With SevenNet-l3i5 (machine-learned potential), we obtain for In2HfY2 (Immm, No. 71) (remark: doubtful: it relaxed to a cell whose proportions differ from the given one's by over 8%) a V/N of 26.9 Å^3/atom. Calculations on Au3La3SbP2H3 (R3, No. 146) with DFT-PBEsol yield a V/N of 18.1 Å^3/atom. With SevenNet-0 (machine-learned potential), we obtain for InCaGe (C2/m, No. 12) a V/N of 25.2 Å^3/atom. Calculations on brookite TiO2 (Pbca, No. 61) (+1.6% uniaxial deformation along [001]) with DFT-PBEsol yield a V/N of 10.7 Å^3/atom. In the lab, unstrained TiO2 (Pbca) shows a volume of 10.72 Å³/atom (diffraction). With SevenNet-0 (machine-learned potential), we obtain for CuCdAlS3 (Cm) a V/N of 21.0 Å^3/atom. With DFT (r2SCAN), we obtain for Pb2Fe (Fmmm, No. 69) (remark: doubtful: the cell isn't fully relaxed) a V/N of 22.6 Å^3/atom. With hybrid DFT (HSE06), we obtain for AgAu4Ni (P4/mmm, No. 123) a V/N of 16.3 Å^3/atom. Calculations on chalcopyrite MgGeP2 (+1% biaxial strain parallel to (100)) with r2SCAN+D3(BJ)-ATM yield a V/N of 22.0 Å^3/atom. Calculations on Ga2CuLiSe4 (I-42m, No. 121) with DFT (r2SCAN) yield a V/N of 22.3 Å^3/atom. With MS-B86bl, we obtain for Ni4Cr (I4/m, No. 87) a V/N of 10.5 Å^3/atom. With DFT (r2SCAN), we obtain for ordered Mg0.75Zn0.25O (P-43m, No. 215) a V/N of 11.8 Å^3/atom. Calculations on 10H-ZnS (P63mc, No. 186) (-0.75% biaxial strain parallel to (11-20)) with MACE-MPA-0 (machine-learned potential) yield a V/N of 20.0 Å^3/atom. Experiment gives unstrained ZnS (10-layer polytype, P63mc) a volume of 19.76 Å³/atom (diffraction).